DFT results

Q: What does DFT (PBEsol) give for cubic Ti2MoPt in Fm-3m?
A: The D(E) averaged from about 0.2 eV below to about 0.2 eV above EF is 0.413 states/eV per atom, the Fermi-surface average of vF is 3.228 10⁵ m/s, the G_VRH is 96.99 GPa, the E_Hill is 252.6 GPa, the C11 is 378.0 GPa and the C12 is 129.9 GPa.

Q: What does vdW-DF2 give for MgBi2F12 in P-1?
A: The volume is 14.6 Å3/atom.

Task: estimate the DFT (r2SCAN) result for rhombohedral SnHgS2 in R3m.
Answer: D_calc 5.983 g/cm3, average nearest-neighbor distance ⟨dNN⟩ 2.614 angstrom, lattice parameter a 4.062 angstrom, lattice constant c 22.34 angstrom and average of the 5 shortest interatomic distances from the Sn site 2.977 angstrom

Task: estimate the GFN1-xTB (tight binding) result for orthorhombic Ru7Ir in Cmm2 (remark: without LO-TO splitting).
Answer: highest Γ-point phonon frequency 192 cm^-1

Task: estimate the rVV10 result for orthorhombic AuS2I in C2221.
Answer: lowest optical phonon frequency at Γ (imaginary shown as negative) 26.58 cm^-1

Q: What does rMS-RPBEl give for CaSb2SnO6 in R3 (remark: doubtful)?
A: The calculated band-gap energy is 3.25 eV.

Task: estimate the DFT (r2SCAN) result for tetragonal Lu5Co4Cu in P4/mmm.
Answer: D(E) averaged from about 0.2 eV below to about 0.2 eV above EF 0.473 states/eV per atom, spin polarization around the Fermi energy 7.37 % and highest spin moment of any atom 1.233 μB

Task: estimate the hybrid DFT (HSE06) result for cubic Pt6MgAl in Fm-3m.
Answer: D(E) averaged from about 0.2 eV below to about 0.2 eV above EF 0.577 states/eV per atom

Q: What does optB86b-vdW give for cubic PdAu2In in F-43m?
A: The ΔEf is -0.24 eV atom⁻¹.

Task: estimate the DFT (r2SCAN) result for orthorhombic Zr2Fe2Al in Immm.
Answer: volume 16.1 Å3/atom

Q: What does HISS give for cubic PtAg3 in Pm-3m (uniaxial ε_[001] = +2%, ε⊥ = 0) (remark: without LO-TO splitting)?
A: The highest Γ-point phonon frequency is 167 cm^-1.

Task: estimate the DFT (r2SCAN) result for rhombohedral Ta2Nb2C3 in R3m.
Answer: lattice parameter a 3.128 angstrom, lattice constant c 30.73 angstrom, D_calc 11.17 g/cm3 and average nearest-neighbor distance ⟨dNN⟩ 2.197 angstrom

Task: estimate the SOGGA result for trigonal Ba2Cu in P-3m1.
Answer: lowest optical phonon frequency at Γ (imaginary shown as negative) 55.74 cm^-1

Task: estimate the DFT (r2SCAN) result for cubic ZrAuAl in F-43m (+1% equibiaxial strain in (001)).
Answer: total energy per atom referenced to zero strain 2.491 meV/atom and direction-averaged in-plane stress σip (positive for tension) 1.915 GPa

Task: estimate the HISS result for orthorhombic Ga3AlN2P2 in Amm2.
Answer: me* 0.21 m₀

Q: What does DFT (LDA) give for cubic Mg3CdTe4 in P-43m (-1% strain applied along the [111] axis)?
A: The calculated lowest direct bandgap is 1.605 eV.
Experiment gives Mg3CdTe4 (alloy, F-43m) a band gap of 2.8 eV (film).

Q: What does LDA (VWN) give for trigonal Cs2La2SSe3 in P3m1 (+1.5% equibiaxial strain in (0001))?
A: The calculated band-gap energy is 2.17 eV.

Task: estimate the DFT (PBEsol) result for tetragonal MgCdSi2As4 in I-4 (remark: doubtful).
Answer: static εr 14.1

Task: estimate the DFT (r2SCAN) result for rhombohedral GaAl2B2N5 in R3m (-2.25% equibiaxial strain in (0001)).
Answer: calculated band-gap energy 2.83 eV

Task: estimate the PET-MAD-S 1.6 (machine-learned potential) result for monoclinic Ba2LaNbO6 in C2/m (uniaxial ε_[100] = +2%, ε⊥ = 0).
Answer: total energy per atom referenced to zero strain 3.926 meV/atom and stress along the uniaxial loading direction (positive for tension) 3.808 GPa

Q: What does MACE-MPA-0 (machine-learned potential) give for tetragonal SrPdP in I41md (-0.5% strain applied along the [100] axis) (remark: without LO-TO splitting)?
A: The highest Γ-point phonon frequency is 249 cm^-1.

Task: estimate the DFT (PBEsol) result for trigonal RuIrPbO6 in P312 (P = 8 GPa).
Answer: lowest optical phonon frequency at Γ (imaginary shown as negative) -71.42 cm^-1

Task: estimate the DFT (r2SCAN) result for PbCdSn2Se4 in Pmmm (+3.38% shear strain between [100] and [010]).
Answer: average nearest-neighbor distance ⟨dNN⟩ 2.926 angstrom, shortest bond length from Sn to its first coordination sphere 2.944 angstrom and first-shell Sn bond distance (max.) 3.021 angstrom

Q: What does DFT (LDA) give for orthorhombic Pd2SO in Fmmm?
A: The D(E) averaged from about 0.4 eV below to about 0.4 eV above EF is 0.281 states/eV per atom and the E_mix (ref. PdO and PdS, both P42/mmc) is 74.08 meV/atom.

Q: What does TASK give for Cd2Zn4S5Se in R3m?
A: The me* is 0.22 m₀.

Q: What does TM give for CuAg2Pd in I4/mmm?
A: The volume is 14.9 Å3/atom.

Q: What does MACE-MPA-0 (machine-learned potential) give for orthorhombic Mg2Cd3S2Te3 in Imm2?
A: The ΔEf is -0.72 eV atom⁻¹.

Task: estimate the AM05 result for cubic RbCs2As in Fm-3m (remark: without LO-TO splitting).
Answer: highest Γ-point phonon frequency 79 cm^-1

Q: What does DFT (PBEsol) give for rhombohedral YRhF6 in R-3 (remark: doubtful)?
A: The volume is 15.6 Å3/atom.

Q: What does rev-vdW-DF2 give for orthorhombic PbCdS2 in Amm2?
A: The calculated band-gap energy is 0.00 eV.

Q: What does DSH give for M-type yttrium orthotantalate (P = 4.5 GPa)?
A: The calculated lowest direct bandgap is 7.002 eV.
In the lab, YTaO4 (C2/c) at ambient pressure shows an optical gap of 5.0 eV (single crystal, absorption edge from Tauc plots of polarized transmittance).

Task: estimate the PET-OMat-S (machine-learned potential) result for trigonal W5AlN6 in P3m1.
Answer: C44 65.31 GPa, VRH Poisson's ratio 0.361, aggregate compressional wave velocity VP 5.652 km/s, transverse acoustic velocity vT in polycrystalline form 2.632 km/s and θD from the mean sound velocity 388.8 K